Calculated properties

- Ti6PdAu (F4_132, no. 210): r2SCAN meta-GGA (remark: the magnetic order is undecided) maximum local magnetic moment 0.30 μ_B, volume magnetization μ_0M 0.00 T, absolute value of the spin polarization at E_F 0.00 %, ferromagnetic stabilization energy relative to the lowest competing magnetic order -4 meV per magnetic atom
- GdMgSn (I4/mmm): r2SCAN meta-GGA maximum local magnetic moment 7.21 μ_B, volume magnetization μ_0M 0.00 T, absolute value of the spin polarization at E_F 0.00 %, ferromagnetic stabilization energy relative to the lowest competing magnetic order -25 meV per magnetic atom
- RbTl3Ca8CoTa9NbSbO39 (P1, no. 1): r2SCAN meta-GGA (remark: the magnetic order is undecided) maximum local magnetic moment 2.75 μ_B, volume magnetization μ_0M 0.05 T, ferromagnetic stabilization energy relative to the lowest competing magnetic order 0.0 meV per magnetic atom
- W2CoSn (P4/nmm, no. 129): r2SCAN meta-GGA maximum local magnetic moment 1.38 μ_B, volume magnetization μ_0M 0.25 T, absolute value of the spin polarization at E_F 33 %, ferromagnetic stabilization energy relative to the lowest competing magnetic order 24 meV per magnetic atom
- LiNiAlBr6 (P312): r2SCAN meta-GGA (remark: the magnetic order is undecided) maximum local magnetic moment 1.55 μ_B, volume magnetization μ_0M 0.11 T, ferromagnetic stabilization energy relative to the lowest competing magnetic order -3 meV per magnetic atom
- CuMn2AlO6 (C2/c, no. 15): r2SCAN+U maximum local magnetic moment 3.28 μ_B, volume magnetization μ_0M 0.00 T, ferromagnetic stabilization energy relative to the lowest competing magnetic order -9.9 meV per magnetic atom
- Cs2NaCrF6 (R-3m): r2SCAN+U (remark: the magnetic order is undecided) maximum local magnetic moment 2.42 μ_B, volume magnetization μ_0M 0.21 T, ferromagnetic stabilization energy relative to the lowest competing magnetic order 0.0 meV per magnetic atom
- rhombohedral BiFeO3 (R3c): r2SCAN+U maximum local magnetic moment 3.90 μ_B, volume magnetization μ_0M 0.00 T, ferromagnetic stabilization energy relative to the lowest competing magnetic order -210 meV per magnetic atom [measured: ordered moment 4.11 μB (rhombohedrally distorted perovskite, single crystal, for Fe); BiFeO3 (R3c): saturation magnetisation 0.03213 T (298 K, weak ferromagnetism of thin film, fields up to 10 kOe, VSM)]
- ZnV7O17 (C2/m, no. 12): r2SCAN+U (remark: the magnetic order is undecided) maximum local magnetic moment 0.70 μ_B, volume magnetization μ_0M 0.10 T, ferromagnetic stabilization energy relative to the lowest competing magnetic order -0.2 meV per magnetic atom
- CePt4In (F-43m): r2SCAN meta-GGA (remark: the magnetic order is undecided) maximum local magnetic moment 0.16 μ_B, absolute value of the spin polarization at E_F 17 %, ferromagnetic stabilization energy relative to the lowest competing magnetic order 1 meV per magnetic atom
- Co10As3 (P6_3/mmc, no. 194): r2SCAN meta-GGA maximum local magnetic moment 1.89 μ_B, volume magnetization μ_0M 1.15 T, absolute value of the spin polarization at E_F 63 %, ferromagnetic stabilization energy relative to the lowest competing magnetic order 85 meV per magnetic atom
- Ba5PS3 (P2/m, no. 10): r2SCAN+rVV10 (remark: the magnetic order is undecided) maximum local magnetic moment 0.05 μ_B, volume magnetization μ_0M 0.03 T
- VSe5 (Cmcm, no. 63): r2SCAN+rVV10 maximum local magnetic moment 1.22 μ_B, volume magnetization μ_0M 0.00 T, absolute value of the spin polarization at E_F 0.00 %, ferromagnetic stabilization energy relative to the lowest competing magnetic order -9 meV per magnetic atom
- AgNiO2 (Cm): r2SCAN meta-GGA (remark: the magnetic order is undecided) maximum local magnetic moment 0.77 μ_B, volume magnetization μ_0M 0.00 T, absolute value of the spin polarization at E_F 0.00 % [measured: AgNiO2 (2H delafossite, charge-ordered tripled cell, P6322): ordered moment 1.552 μB (for Ni, 4 K, neutron powder diffraction)]
- Mn2ZrF8·6H2O (C2/c, no. 15): r2SCAN+U+rVV10 maximum local magnetic moment 4.25 μ_B, volume magnetization μ_0M 0.00 T, ferromagnetic stabilization energy relative to the lowest competing magnetic order -2 meV per magnetic atom
- RhPt4 (I4/m, no. 87): r2SCAN meta-GGA maximum local magnetic moment 1.01 μ_B, volume magnetization μ_0M 0.36 T, absolute value of the spin polarization at E_F 7 %, ferromagnetic stabilization energy relative to the lowest competing magnetic order 44 meV per magnetic atom
- FeAs3 (P2_1/c, no. 14): r2SCAN meta-GGA maximum local magnetic moment 0.50 μ_B, volume magnetization μ_0M 0.00 T, ferromagnetic stabilization energy relative to the lowest competing magnetic order -36 meV per magnetic atom
- Cu2VI5 (Cm, no. 8): r2SCAN meta-GGA (remark: the magnetic order is undecided) maximum local magnetic moment 2.39 μ_B, volume magnetization μ_0M 0.10 T, absolute value of the spin polarization at E_F 61 %, ferromagnetic stabilization energy relative to the lowest competing magnetic order 8 meV per magnetic atom
- Ho8Ir7Si (Pm-3m): r2SCAN meta-GGA (remark: 4f moments left out; the magnetic order is undecided) maximum local magnetic moment 0.19 μ_B, volume magnetization μ_0M 0.00 T, absolute value of the spin polarization at E_F 0.00 %, ferromagnetic stabilization energy relative to the lowest competing magnetic order -1 meV per magnetic atom
- Ba6Sr4Ac2Cu3O6N6 (Immm): r2SCAN meta-GGA (remark: the magnetic order is undecided) maximum local magnetic moment 0.13 μ_B, volume magnetization μ_0M 0.02 T, absolute value of the spin polarization at E_F 83 %
- CaGd7Al7SiO24 (P1): r2SCAN meta-GGA (remark: the magnetic order is undecided) maximum local magnetic moment 6.87 μ_B, volume magnetization μ_0M 0.20 T, ferromagnetic stabilization energy relative to the lowest competing magnetic order -2 meV per magnetic atom
- Sc4Zr2Ti3Al19 (Pmmm, no. 47): r2SCAN meta-GGA (remark: the magnetic order is undecided) maximum local magnetic moment 0.51 μ_B, volume magnetization μ_0M 0.02 T, absolute value of the spin polarization at E_F 5 %, ferromagnetic stabilization energy relative to the lowest competing magnetic order -6 meV per magnetic atom
- Rb2GdScO4 (P-31m, no. 162): r2SCAN+rVV10 (remark: the magnetic order is undecided) maximum local magnetic moment 6.86 μ_B, volume magnetization μ_0M 0.21 T, ferromagnetic stabilization energy relative to the lowest competing magnetic order -2 meV per magnetic atom
- Mg6MoTe35O78 (P1): r2SCAN meta-GGA (remark: the magnetic order is undecided) maximum local magnetic moment 0.82 μ_B, volume magnetization μ_0M 0.01 T